As measured, unstrained InBi (P4/nmm) has a = 5.015, c = 4.78 Å. Calculations on InBi (space group P4/nmm) (+1.6% biaxial strain in the (001) plane) with DFT-PBEsol yield a unit-cell edge length a of 4.974 angstrom, a lattice constant c of 4.756 angstrom, a calculated density of 9.139 g cm⁻³, a mean nearest-neighbor separation of 3.141 angstrom, a shortest In–neighbor distance in the first coordination shell of 3.141 angstrom and a distance from indium to the furthest atom in its first coordination sphere of 3.773 angstrom.
With LAK, we obtain for GeSi3 (space group I-42d) an atomic volume of 21 Å3/atom.
With DFT-HSE06, we obtain for Ba2TaSnO6 (space group P4/mmm) (-1.5% uniaxial deformation along [110]) (remark: without LO-TO splitting) a highest optical phonon frequency at Γ of 634 cm^-1.
With DFT-r2SCAN, we obtain for YPd3Au2 (space group Cmmm) an atomic volume of 19 Å3/atom.
In experiments on unstrained Ru2Ge3 (P-4c2), a = 5.67, c = 9.184 Å (diffraction). In experiments on unstrained Ru2Ge3 (orthorhombic, Pbcn), the density is 9.23 g/cm³. With DFT-r2SCAN, we obtain for Ru2Ge3 (space group P-4c2) (-1.5% biaxial strain in the (001) plane) a unit-cell edge length a of 5.651 angstrom, a lattice constant c of 9.399 angstrom, a calculated density of 9.296 g cm⁻³, a mean nearest-neighbor separation of 2.400 angstrom, a shortest Ru–neighbor distance in the first coordination shell of 2.376 angstrom and a distance from ruthenium to the furthest atom in its first coordination sphere of 2.726 angstrom.
Calculations on MgCd2Hg2Te5 (space group R3m) with DFT-PBEsol (remark: doubtful: the gap is so narrow that the bands may be crossed or inverted) yield a theoretical VBM–CBM gap of 0.1 eV.
Calculations on Ca2PtGaO6 (space group R-3) (P = 8 GPa) with DFT-HSE06 yield a DOS within ~0.2 eV of E_F of 0.269 states/eV per atom.
With DFT-HSE06, we obtain for alpha-WSnO4 ((100)-plane biaxial strain: +2.25%, cell clamped out of plane) a mean nearest-neighbor separation of 1.887 angstrom, a shortest Sn–neighbor distance in the first coordination shell of 2.204 angstrom and a distance from tin to the furthest atom in its first coordination sphere of 2.395 angstrom.
Calculations on Ta6CN2 (space group P312) with HSE12 (remark: without LO-TO splitting) yield a highest optical phonon frequency at Γ of 711 cm^-1.
With DFT-r2SCAN, we obtain for Si3C (space group C2/m) a lowest Γ-point phonon frequency excluding acoustic modes (imaginary reported as negative) of 51.49 cm^-1.
With DFT-PBEsol, we obtain for HfWSi2C4 (space group P3m1) (remark: without LO-TO splitting) a highest optical phonon frequency at Γ of 748 cm^-1.
With optB86b-vdW, we obtain for K2MnH5 (space group P4/mmm) (remark: not the ground state) a magnetic moment of 0.0 μB/atom.
Calculations on Ti2CSb (space group R-3m) with DFT-r2SCAN yield a phonon-induced electrical resistivity parallel to the basal plane at room temperature of 26.35 μΩ cm, a phonon resistivity ρ_ph parallel to c at room temperature of 67.67 μΩ cm, an electron-phonon coupling constant λ of 0.749 and a 300 K electron mean free path of 2.863 nm.
With DFT (LDA), we obtain for AlInN2 (space group P-4m2) (remark: doubtful: it includes the strain energy of another functional's geometry) a formation energy referenced to the F-43m phases of AlN and InN of 49.39 meV/atom.
With HSE12s, we obtain for NiAlGa (space group Amm2) an atomic volume of 15 Å3/atom.
Calculations on Al2TaC3 (space group P-3m1) (biaxially strained by +2% in the (10-10) plane) with MACE-MPA-0 (machine-learned potential) yield an energy difference ΔE with respect to the unstrained lattice of 8.983 meV/atom and an average in-plane stress (tensile positive) of 6.601 GPa.